Computed values

Cu7O3 (P4/mmm) by r2SCAN meta-GGA → E_f -0.16 eV per atom
corundum-type In2O3 (R-3c) by r2SCAN+rVV10 → E_f -1.89 eV per atom [experiment: formation enthalpy -925.92 kJ/mol, or -1.9193 eV/atom (α, 298 K)]
LaAu (Pnma), without spin polarization by r2SCAN meta-GGA → E_f -0.90 eV per atom
Ni2IrO5 (Pnna) by r2SCAN+U → E_f -0.95 eV per atom
BiMoO3 (P-1) by r2SCAN+rVV10 → E_f -1.71 eV per atom
Hf3CdB4 (P-6m2) by r2SCAN meta-GGA → E_f -0.80 eV per atom
Sr2CoSe4 (Pbcm) by r2SCAN meta-GGA → E_f -1.32 eV per atom
Y2MgS4 (I-4m2) by r2SCAN+rVV10 → E_f -2.16 eV per atom
TaCrC (P4/nmm), without spin polarization by r2SCAN meta-GGA → E_f -0.27 eV per atom
InWO3 (Pn-3) by r2SCAN meta-GGA → E_f -1.75 eV per atom
Li3PO4 (I-42m) by r2SCAN meta-GGA → E_f -2.57 eV per atom [experiment: Li3PO4 (Pmn21): formation enthalpy -2096 kJ/mol (powder, 298.15 K, evaluated thermochemical data)]
Co10Ni2Pd4N3 (I4/mmm) by r2SCAN meta-GGA → E_f 0.02 eV per atom
Mn2Zn2C (P-3m1) by r2SCAN meta-GGA → E_f -0.09 eV per atom
CaFeScO4 (P4/nmm) by r2SCAN+U → E_f -2.70 eV per atom
Hf2IrAuGe2 (P2_1/m) by r2SCAN meta-GGA → E_f -0.71 eV per atom
NaLi5S3 (Imm2) by r2SCAN+rVV10 → E_f -1.44 eV per atom
Al4O5 (P21/c) by r2SCAN meta-GGA → E_f -3.01 eV per atom
YNbCo (Pbcm) by r2SCAN meta-GGA → E_f 0.09 eV per atom
ZnHfO3 (P2_1) by r2SCAN meta-GGA → E_f -2.89 eV per atom
Mn2PbAs2 (I4/mmm) by r2SCAN meta-GGA → E_f -0.26 eV per atom
Sc2Fe3Si3 (Cmmm) by r2SCAN meta-GGA → E_f -0.54 eV per atom
NiGa3O3 (P-3m1) by r2SCAN meta-GGA → E_f -1.25 eV per atom
Ca3RuCu2 (I4_1/amd) by r2SCAN meta-GGA → E_f 0.16 eV per atom
SrMnWO6 (P2/c) by r2SCAN+U → E_f -2.43 eV per atom
TlPb3Se3I (Pm-3m) by r2SCAN+rVV10 → E_f -0.44 eV per atom
BaW2O7 (P21/c) by r2SCAN meta-GGA → E_f -2.62 eV per atom
Ni6Ir (R-3), no spin by r2SCAN meta-GGA → E_f 0.07 eV per atom
Mg2MoO4 (Fd-3m) by r2SCAN+U → E_f -2.51 eV per atom
Hf2SnO2 (I4/mmm) by r2SCAN meta-GGA → E_f -2.29 eV per atom
NiO (P6_3/mmc) by r2SCAN+U → E_f -1.21 eV per atom [experiment: NiO (cubic, Fm-3m): formation enthalpy -240 kJ/mol, or -1.24 eV/atom (298 K)]
Cs4MnW4Tc3O18F6 (P1) by r2SCAN+U → E_f -2.31 eV per atom
Au8Bi2S (P21/m), no spin by r2SCAN+rVV10 → E_f -0.02 eV per atom